Simulation summary

## Ca4SrO5 in C2/m, no. 12, +0.8% biaxial strain in the (001) plane
rigid-ion Morse (force field) results
energy relative to the unstrained cell: 1.172 meV/atom
mean in-plane stress, positive in tension: 1.621 GPa

## Ta2CSb in P63/mmc, no. 194
mBEEF results
volume: 15.3 Å³ per atom

## LaCuO3 in R-3c
DFT-HSE06 results
volume: 11.4 Å³ per atom
lab value: volume 11.54 Å³/atom (diffraction)

## ZrTiSe4 in P2/m, -3% uniaxial strain along [010]
r2SCAN+D3(BJ) results
density of states within about 0.2 eV of the Fermi level: 0.125 states/eV per atom
energy relative to the unstrained cell: 7.692 meV/atom
uniaxial stress, positive in tension: -3.448 GPa

## HgNa2SiS4 in I-42m, no. 121, -3% uniaxial strain along [110]
DFT-r2SCAN results
volume: 24.0 Å³ per atom

## ZnFe2MnN in P4/mmm, no. 123, -1% biaxial strain in the (110) plane
PBEsol+DMFT results
largest lasting moment of a d shell in the paramagnet: 2.890 μB
largest instantaneous moment of a d shell: 3.210 μB

## Al2Cs2As2S in C2/m, no. 12
r2SCAN+SOC results
volume: 29.6 Å³ per atom

## CdMgSi2Sb3As in P1, no. 1
PET-OMAD-S (machine-learned potential) results
transverse speed of sound in a polycrystal: 2.103 km/s
elastic Debye temperature: 230.7 K